{"formula": "orthorhombic Gd3C", "sg": "Immm, #71", "xc": "r2SCAN meta-GGA", "DOS within ~0.2 eV of EF [states/eV per atom]": 0.760, "average Fermi velocity [10⁵ m/s]": 3.279, "spin polarization near the Fermi level [%]": 19.33, "arithmetic mean of the Voigt and Reuss shear moduli [GPa]": 16.04, "VRH-averaged elastic modulus E [GPa]": 43.67, "highest spin magnetic moment among all atomic sites [μ_B]": 7.268}
{"formula": "tetragonal Cs2Na2Mg4SbAs3", "sg": "I4mm, #107", "case": "under biaxial strain of -1.2% in the (001) plane", "xc": "r2SCAN meta-GGA", "low-frequency dielectric constant": 11.6}
{"formula": "Mg2CdZnTe4", "sg": "R3m", "xc": "r2SCAN meta-GGA", "theoretical smallest direct gap [eV]": 1.667}
{"formula": "BaCa2FeO5", "sg": "Immm", "xc": "HSE06 hybrid DFT", "magnetization M [Bohr magnetons per atom]": 0.44}
{"formula": "monoclinic CuCdInS3", "sg": "Cm, #8", "xc": "HSE06 hybrid DFT", "theoretical band gap [eV]": 1.13}
{"formula": "monoclinic HgCdS2", "sg": "Cm, #8", "xc": "r2SCAN meta-GGA", "remark": "without LO-TO splitting", "highest Γ-point phonon frequency [1/cm]": 292}
{"formula": "tetragonal MgIn8", "sg": "I4/mmm, #139", "xc": "PET-OMat-S (machine-learned potential)", "elastic modulus C44 [GPa]": 11.68, "Poisson's ratio νH in the Hill approximation": 0.379, "speed of sound (longitudinal, polycrystalline) [km s⁻¹]": 2.750, "polycrystalline transverse sound velocity [km s⁻¹]": 1.214, "θD^el [K]": 136.7}
{"formula": "cubic In4PTe3", "sg": "Pm-3m, #221", "xc": "PET-OMAD-S (machine-learned potential)", "mean atomic volume [Å3/atom]": 27.0}
{"formula": "WZ InAs", "case": "uniaxially strained by +2% along [11-20]", "lab value": "InAs (P63mc): highest zone-centre phonon = 217.2 cm⁻¹ (nanostructure, 78 K, Raman scattering)", "xc": "GFN1-xTB (tight binding)", "remark": "without LO-TO splitting", "highest Γ-point phonon frequency [1/cm]": 231}
{"formula": "monoclinic ZrPtS3Se", "sg": "Cm, #8", "xc": "optB86b-vdW", "theoretical band gap [eV]": 0.25}
{"formula": "orthorhombic Y4CS2", "sg": "Cmmm, #65", "xc": "SevenNet-l3i5 (machine-learned potential)", "arithmetic mean of the Voigt and Reuss shear moduli [GPa]": 31.13, "VRH-averaged elastic modulus E [GPa]": 76.39, "Poisson's ratio νH in the Hill approximation": 0.227, "speed of sound (longitudinal, polycrystalline) [km s⁻¹]": 4.496, "polycrystalline transverse sound velocity [km s⁻¹]": 2.672, "θD^el [K]": 307.5}
{"formula": "monoclinic GaAl2N2P", "sg": "Cm, #8", "case": "under biaxial strain of +2.4% in the (100) plane", "xc": "PET-OMat-S (machine-learned potential)", "mean atomic volume [Å3/atom]": 14.2}